First-principles data

1. trigonal Ag15Ni2O3 (space group P-3m1): r2SCAN average volume per atom 15.3 Å³/atom
2. Li4Cr2O7(O2) (space group P1), no spin: PBE average volume per atom 11.7 Å³/atom
3. Li2MnGeO4 (space group Pmn21): r2SCAN average volume per atom 11.1 Å³/atom
4. tetragonal Cr3S4 (space group I41/amd): r2SCAN average volume per atom 17.9 Å³/atom; vs observed: Cr3S4 (C2/m): volume = 15.71 Å³/atom (diffraction)
5. cubic ordered Sc0.25Ga0.75N (space group Pm-3m): r2SCAN average volume per atom 10.0 Å³/atom
6. MnP-type SnPd: r2SCAN average volume per atom 19.5 Å³/atom; vs observed: volume = 18.74 Å³/atom (diffraction)
7. Ruddlesden-Popper Al2Gd2SrO7: PBE average volume per atom 11.6 Å³/atom
8. tetragonal Lu3CaON3 (space group P4/mmm): r2SCAN average volume per atom 13.4 Å³/atom
9. tetragonal OsLaB (space group P4/nmm): PBE average volume per atom 21.5 Å³/atom
10. monoclinic Tl3BSe3 (space group P21/m): r2SCAN average volume per atom 28.6 Å³/atom; vs observed: volume = 27.18 Å³/atom (diffraction)
11. rutile-type vanadium difluoride: r2SCAN+U+rVV10 average volume per atom 12.4 Å³/atom; vs observed: volume = 12.44 Å³/atom (diffraction)
12. NaMn(CN)3 (space group R-3): r2SCAN average volume per atom 14.4 Å³/atom; vs observed: volume = 15.21 Å³/atom (300 K, diffraction)
13. S3O4F6 (space group Cm): r2SCAN+D4 average volume per atom 14.2 Å³/atom
14. KNaHgTe2 (space group I-4m2): r2SCAN average volume per atom 33.6 Å³/atom
15. rhombohedral BaSiB2O6 (space group R-3): r2SCAN average volume per atom 11.0 Å³/atom
16. PdAuPb (space group Pnma): r2SCAN average volume per atom 20.1 Å³/atom
17. hexagonal Al4Au2Y3 (space group P-62m): r2SCAN average volume per atom 21.1 Å³/atom
18. Mg2AsI (space group R-3m): r2SCAN average volume per atom 29.2 Å³/atom
19. cubic BiLaBa2O6 (space group Fm-3m): PBEsol average volume per atom 17.0 Å³/atom
20. monoclinic C6O2Cl6 (space group C2/c): r2SCAN+D4 average volume per atom 18.9 Å³/atom
21. monoclinic FeNaGeO4 (space group Pc): r2SCAN+U average volume per atom 15.1 Å³/atom
22. rhombohedral DyLiNa2Cl6 (space group R3): r2SCAN+rVV10 average volume per atom 23.7 Å³/atom
23. monoclinic barium hexathiodiphosphate(IV) (space group P21/c): HSEsol average volume per atom 25.3 Å³/atom; vs observed: volume = 25.44 Å³/atom (diffraction)
24. tetragonal Fe5Ta3B2 (space group P4/mbm), no spin: PBE average volume per atom 11.4 Å³/atom